When a (001) film of Mg3PtPd (about 9 Å thick ({110} on the underlying tetragonal axes), with Li for the outermost Mg) is calculated with r²SCAN, the work function is 3.60 eV.
When MgPt2In (space group I4/mmm) is calculated with r²SCAN, the volume is 16.5 Å³ per atom.
When a neutral Ti vacancy in Zr3TiO (space group Pm-3m) (35-atom cell) is calculated with GGA-PBEsol, the density of states within about 0.4 eV of the Fermi level is 0.945 states/eV per atom.
We ran PET-OMat-S (machine-learned potential) on tetragonal Nb₇Ru (space group I4/mmm) and found that its formation energy is -0.11 eV per atom.
When a neutral P vacancy (site 5 of 5) in monoclinic Ba₂P₇Br (space group P2₁/m) (40-atom host supercell) is calculated with DD-r²SCANH, the calculated gap between filled and empty levels is 1.209 eV, the net spin moment of the cell is 1 μB and the largest spin moment on one atom is 0.200 μB.
We ran B3PW91 on monoclinic K₃AlO₃ (space group C2/m) and found that its calculated widest gap near the Fermi level is 5.005 eV and its calculated gap between filled and empty levels is 5.005 eV.
We ran HSE on a neutral interstitial C atom in monoclinic Ca₃Pt₂Ge₃ (space group P2₁/m) (32-site supercell, all Δμ = 0 relative to the elemental phases) (remark: doubtful: it includes the strain energy of another functional's geometry) and found that its formation energy is 2.94 eV.
When a neutral S vacancy (site 4 of 6) in NbW3S6Te2 (space group Cm) (24-atom cell, from the pure elements) is calculated with HSE06+D3(BJ) (remark: doubtful: it includes the strain energy of another functional's geometry), the formation energy is 4.55 eV.
We ran r²SCAN on the (010) surface of orthorhombic MoBiO₄ (space group Pnc2) (film thickness 8.1 Å) and found that its surface energy is 0.26 J/m².
We ran GGA-PBEsol on a neutral native O interstitial in tetragonal TaPO₅ (space group P4/nmm) (28-site supercell, all Δμ = 0 relative to the elemental phases) and found that its formation energy is 1.67 eV.
We ran MACE-MPA-0+D3(BJ) (machine-learned potential) on tetragonal InAl₄PSb₄ (space group I4̄) and found that its elastic constant C44 is 35.19 GPa, its Poisson's ratio (Hill average) is 0.312, its Vickers hardness (empirical estimate) is 3.843 GPa, its longitudinal speed of sound in a polycrystal is 4.575 km/s, its transverse speed of sound in a polycrystal is 2.390 km/s and its elastic Debye temperature is 263.4 K.
We ran r²SCAN+D3(BJ)-ATM on rhombohedral IrRh (space group R3̄m) and found that its density of states within about 0.4 eV of the Fermi level is 1.098 states/eV per atom.
When a Mn dopant on a Mo site in β-Mn-type Mo₃Al₂C (1-in-12 replacement) is calculated with rev-vdW-DF2 (remark: doubtful: it includes the strain energy of another functional's geometry), the substitution energy is -0.01 eV.
We ran HISS on a neutral Ti vacancy (site 1 of 3) in monoclinic Ti₃Si₅C₈ (space group Pm) (32-atom host supercell) and found that its calculated widest gap near the Fermi level is 0.941 eV and its calculated gap between filled and empty levels is 0.941 eV.
We ran HSE on Cr4AgZnTe4Se4 (space group Imm2) and found that its calculated band gap is 0.00 eV.
We ran WC on the (101̄0) surface of rhombohedral BaAuO₂ (space group R3̄m) (film thickness 10.9 Å) and found that its density of states within about 0.2 eV of the Fermi level is 1.506 states/eV per atom.
We ran LDA on the (10-10) surface of Y3Cu2In3 (space group P-62m) (19.4 Å film) and found that its density of states within about 0.2 eV of the Fermi level is 0.776 states/eV per atom.
When the (112̄0) surface of rhombohedral BaIrRhCu (space group R3m) (film thickness 6.5 Å) is calculated with GGA-PBEsol, the magnetic moment is 0.00 μB per atom.
We ran HSE on the (001) surface of tetragonal HfNi₄P₂ (space group P4₂/mnm) (film thickness 8.8 Å) and found that its density of states within about 0.2 eV of the Fermi level is 0.462 states/eV per atom.
We ran GGA-PBEsol on monoclinic Mg₁₅Rh₃CuHg₂ (space group C2/m) and found that its density is 4.606 g/cm³, its mean distance to the nearest neighbour is 2.745 Å, its lattice constant a is 14.76 Å, its lattice constant b is 6.410 Å, its lattice constant c is 9.240 Å and its β of the conventional cell is 110.2 °.
When a neutral P vacancy (site 6 of 6) in trigonal InGaAl₄P₆ (space group P3m1) (36-atom host supercell) is calculated with GGA-PBEsol (remark: doubtful: the moment doesn't fit the electron count, so bands are partly filled on this k-mesh), the net spin moment of the cell is 0.875 μB and the largest spin moment on one atom is 0.073 μB.
When the (010) surface of monoclinic Cs₄RuO₄ (space group C2/m) (film thickness 6.6 Å) is calculated with HSE, the ionization energy is 1.72 eV.
When a neutral Zn vacancy (site 3 of 5) in trigonal Mg₂HgZn₅S₈ (space group P3m1) (64-site supercell, all Δμ = 0 relative to the elemental phases) is calculated with GGA-PBEsol (remark: doubtful), the formation energy is 4.13 eV.
When a neutral Te antisite on the Sc site in orthorhombic ScTeS (space group Cmcm) (36-atom host supercell) is calculated with GGA-PBEsol, the density of states within about 0.4 eV of the Fermi level is 0.296 states/eV per atom.
We ran GGA-PBEsol on tetragonal V₇Si (space group I4/mmm) and found that its bulk modulus is 199 GPa.
We ran r²SCAN on Y substituting for Sr (9-fold site) in Sr2CuFeO3S (space group P4/nmm) (12.5% Y) (remark: doubtful: the result may have an error that comes from the set-up or the analysis) and found that its mean distance from the doped site to its 9 nearest neighbours is 2.594 Å.
We ran r²SCAN+D3(BJ) on rhombohedral gallium phosphide (GaP) (space group R3̄m) and found that its volume is 20.4 Å³ per atom. As measured, GaP (F-43m) has a volume of 20.24 Å³/atom (diffraction).
When a neutral native O interstitial in monoclinic LaScGe₂O₇ (space group C2) (33-site supercell, all Δμ = 0 relative to the elemental phases) is calculated with MACE-MPA-0 (machine-learned potential), the formation energy is 1.21 eV.
When a sheet of monoclinic ZrTeS₄ (space group C2/m) (3-layer stack) is calculated with LDA, the calculated smallest direct gap is 1.039 eV.
When the (110) surface of tetragonal Nb₄N₅ (space group I4/m) (film thickness 14.5 Å) is calculated with r²SCAN, the mean distance to the nearest neighbour is 2.067 Å, the distance between the film's outermost nuclei is 14.01 Å and the shortest distance between two atoms is 1.983 Å.
When the (010) surface of Co3PdNi (space group Cmcm) (11.2 Å film) is calculated with LDA (VWN) (remark: doubtful: it includes the strain energy of another functional's geometry), the surface energy is 2.29 J/m².
We ran HSE on orthorhombic Cu₂CdSiTe₄ (space group Pmn2₁) and found that its density is 5.711 g/cm³, its mean distance to the nearest neighbour is 2.579 Å, its lattice constant a is 8.658 Å, its lattice constant b is 7.378 Å, its lattice constant c is 7.082 Å and its mean distance from Te to its 4 nearest neighbours is 2.645 Å. Experimentally, Cu2CdSiTe4 (stannite, I-42m) has a density of 5.86 g/cm³ (300 K, X-ray).